Simulation summary

* orthorhombic TiCu$_3$ (space group Pmmn): EAM (force field) volume 13.3 Å³ per atom
* hexagonal YHf$_2$Al$_6$ (space group P6/mmm): HSE06 density of states within about 0.2 eV of the Fermi level 0.275 states/eV per atom, shear modulus (Hill average) 76.35 GPa, Young's modulus (Hill average) 184.2 GPa, elastic constant C11 204.3 GPa, elastic constant C12 49.60 GPa, elastic constant C13 67.77 GPa
* Ca2IrPt3 (space group R-3m): HSE06 calculated band gap 0.00 eV
* tetragonal NaCuHgSiS$_4$ (space group I$\bar{4}$): PBEsol hole mass (harmonic mean over directions) 1.499 m_e
* monoclinic BeGePAs (space group Cc): TPSS calculated band gap 0.79 eV
* Fe3Ge (space group Pm-3n): r²SCAN density of states within about 0.2 eV of the Fermi level 0.374 states/eV per atom, spin polarisation near the Fermi level -29.29 %, largest spin moment on one atom 2.801 μB [measured: Fe3Ge (Pm-3m): ordered moment 2.2 μB (for Fe, magnetization and Mossbauer spectroscopy)]
* cubic PdAuIn$_2$ (space group Fm$\bar{3}$m): PET-OMat-S (machine-learned potential) lowest optical phonon at the zone centre (negative if imaginary) 74.28 cm⁻¹
* Sr2MnO2Cl2 (space group I4/mmm): SevenNet-l3i5 (machine-learned potential) lowest optical phonon at the zone centre (negative if imaginary) 71.39 cm⁻¹
* CoAl2 (space group P4/mmm): r²SCAN volume 14.6 Å³ per atom
* tetragonal Lu$_2$TiNbGe$_2$ (space group P$\bar{4}$m2): HISS volume 20.0 Å³ per atom
* YScCu2O2Te2 (space group P4mm), on the lattice of YScCu2O2Se2: PBEsol (remark: without LO-TO splitting) top optical phonon 552 cm⁻¹
* orthorhombic K$_2$PdS$_2$ (space group Immm): PBEsol on HSE06 bands + spin-orbit coupling electron mobility at 300 K (mean over directions) 13.23 cm²/(V s)
* orthorhombic Na$_2$SiS$_3$ (space group Cmc2$_1$): PBEsol bulk modulus 30 GPa
* rhombohedral CsSbCl$_6$ (caesium hexachloroantimonate) (space group R$\bar{3}$), under biaxial strain of -2.4% in the (0001) plane: WC energy relative to the unstrained cell 2.606 meV/atom, mean in-plane stress, positive in tension -0.330 GPa
* magnesium metasilicate post-perovskite, [010]–[100] shear strain: +1.12%: r²SCAN lowest optical phonon at the zone centre (negative if imaginary) 206.1 cm⁻¹
* Co2SbAsO2 (space group P21): PBEsol lowest optical phonon at the zone centre (negative if imaginary) 124.8 cm⁻¹